[DFT (PBEsol)] monoclinic AlGa3P2Sb2 [#6]: V/N = 24.1 Å^3/atom
[DFT (r2SCAN)] tetragonal ordered In0.2Ga0.8P [#119]: V/N = 21.3 Å^3/atom
[HSE06+D3] monoclinic In3GaSe2S2 [#8] (remark: doubtful: it relaxed to a cell whose proportions differ from the given one's by over 8%): V/N = 26.1 Å^3/atom
[DFT (r2SCAN)] rhombohedral holmium oxyfluoride: V/N = 13.1 Å^3/atom
[hybrid DFT (HSE06)] tetragonal ordered Ta0.5Nb0.5S2 [#109]: V/N = 20.1 Å^3/atom
[DFT (PBEsol)] tetragonal TiNi3Al4 [#139]: V/N = 12.9 Å^3/atom
[PET-OMat-S (machine-learned potential)] Sc2Cu2Sn [Cmmm]: V/N = 18.3 Å^3/atom
[DFT (PBEsol)] tetragonal SrAg3Ga [#107]: V/N = 22.0 Å^3/atom
[DFT (r2SCAN)] rhombohedral CoCuAl3 [#160] (remark: doubtful): V/N = 13.8 Å^3/atom
[EAM (force field)] orthorhombic NiPd7Cu2 [#38]: V/N = 13.9 Å^3/atom
[r²SCAN+D3(BJ)] alpha-arsenic telluride: V/N = 29.0 Å^3/atom; vs experimental value: volume = 28.47 Å³/atom (diffraction)
[PET-OMat-S (machine-learned potential)] SrAuBi [P-6m2]: V/N = 31.3 Å^3/atom; vs experimental value: SrAuBi (P63/mmc): volume = 28.80 Å³/atom (diffraction)
[PET-OMat-S (machine-learned potential)] rhombohedral Sc4NiPt3Se14 [#166]: V/N = 22.2 Å^3/atom
[DFT (r2SCAN)] Co2Ag2Cu [C2/m]: V/N = 13.8 Å^3/atom
[BEEF-vdW] orthorhombic LaPd2ZnHg [#22]: V/N = 22.1 Å^3/atom
[DFT (r2SCAN)] tetragonal perovskite barium titanate: V/N = 13.0 Å^3/atom; vs experimental value: volume = 12.81 Å³/atom (298 K, diffraction)
[hybrid DFT (HSE06)] rhombohedral rubidium hexafluorobromate (RbBrF6) [#166]: V/N = 17.3 Å^3/atom
[PET-OMAD-S (machine-learned potential)] rhombohedral Ag6Te2Se6BrCl [#160]: V/N = 27.2 Å^3/atom
[DFT (PBEsol)] orthorhombic Cr3CN [#63]: V/N = 8.6 Å^3/atom
[DFT (r2SCAN)] monoclinic ordered AlP0.25Sb0.75 [#8]: V/N = 27.1 Å^3/atom
[DFT (r2SCAN)] orthorhombic Ir3Rh3TiAl [#69]: V/N = 14.0 Å^3/atom
[DFT (PBEsol)] K4AgCl5 [I4]: V/N = 28.2 Å^3/atom
[DFT (PBEsol)] triclinic Cd6ZnHgS6Te2 [#1]: V/N = 26.3 Å^3/atom
[DFT (r2SCAN)] InAuCuBi [P3m1]: V/N = 21.9 Å^3/atom